Task: estimate the MACE-MPA-0+D3(BJ) (machine-learned potential) result for RbK5Br6 (space group C2/m).
Answer: lowest optical phonon at the zone centre (negative if imaginary) 52.39 cm⁻¹

Task: estimate the r2SCAN result for Al2GaIn2P5 (space group R3m) (+3.6% uniaxial strain along [1-100], other dimensions held).
Answer: lowest optical phonon at the zone centre (negative if imaginary) 45.64 cm⁻¹

Q: What does MACE-MPA-0+D3(BJ) (machine-learned potential) give for WMoS2Se2 (space group P-6m2) (+1.2% biaxial strain in the (0001) plane)?
A: The lowest optical phonon at the zone centre (negative if imaginary) is 20.19 cm⁻¹.

Q: What does PBE give for B2NP (space group P3m1) (+1% biaxial strain in the (11-20) plane)?
A: The lowest optical phonon at the zone centre (negative if imaginary) is 278.6 cm⁻¹.

Task: estimate the PBEsol result for MgZrBi2 (space group R-3m).
Answer: lowest optical phonon at the zone centre (negative if imaginary) 81.06 cm⁻¹

Task: estimate the PET-MAD-S 1.6 (machine-learned potential) result for AgLiB2H8 (space group P3m1).
Answer: lowest optical phonon at the zone centre (negative if imaginary) -411.3 cm⁻¹

Q: What does PET-OMAD-S (machine-learned potential) give for NiBiO3 (space group R3c)?
A: The lowest optical phonon at the zone centre (negative if imaginary) is 95.01 cm⁻¹.

Q: What does PET-OMAD-S (machine-learned potential) give for SbTe4 (space group P4/mcc) (on the lattice of NbTe4)?
A: The lowest optical phonon at the zone centre (negative if imaginary) is -28.97 cm⁻¹.

Task: estimate the SevenNet-0 (machine-learned potential) result for YZnSn (space group Ima2) (remark: doubtful: it relaxed to a cell whose proportions differ from the given one's by over 8%).
Answer: lowest optical phonon at the zone centre (negative if imaginary) 35.33 cm⁻¹

Q: What does PBE give for wurtzite ZnS (+1% uniaxial strain along [0001])?
A: The lowest optical phonon at the zone centre (negative if imaginary) is 68.14 cm⁻¹, the mean electronic relative permittivity is 5.856 and the long-wavelength refractive index (mean over directions) is 2.420.
Experimentally, unstrained ZnS (phase not stated) has an electronic permittivity of 5.13 (square of refractive index) and a refractive index of 2.3 (at 1000 nm).

Q: What does PBEsol give for Cu3PS4 (space group Pmn21)?
A: The lowest optical phonon at the zone centre (negative if imaginary) is 65.74 cm⁻¹.

Q: What does PET-OMat-S (machine-learned potential) give for AlNi3 (space group Fm-3m) (on the lattice of Ni3Sn)?
A: The lowest optical phonon at the zone centre (negative if imaginary) is 120.4 cm⁻¹.

Q: What does r2SCAN give for cubic TiBaO3 (space group Pm-3m) (-0.5% uniaxial strain along [110])?
A: The lowest optical phonon at the zone centre (negative if imaginary) is -229.4 cm⁻¹, the mean electronic relative permittivity is 6.039 and the long-wavelength refractive index (mean over directions) is 2.458.
In the lab, unstrained TiBaO3 (cubic, Pm-3m) shows a refractive index of 2.4 (single crystal, approximate, above Curie point, interferometry). In the lab, unstrained TiBaO3 (tetragonal perovskite, P4mm) shows an electronic permittivity of 5.3 (single crystal, ellipsometry).

Task: estimate the PBEsol result for Al3GaAs4 (space group Amm2) (-1.5% uniaxial strain along [100]).
Answer: lowest optical phonon at the zone centre (negative if imaginary) 60.92 cm⁻¹

Task: estimate the GFN1-xTB (tight binding) result for SnSi3 (space group R3m).
Answer: lowest optical phonon at the zone centre (negative if imaginary) 57.66 cm⁻¹

Task: estimate the PBE+U result for Pb3ZrTi2O9 (space group P4/mmm).
Answer: lowest optical phonon at the zone centre (negative if imaginary) -166.1 cm⁻¹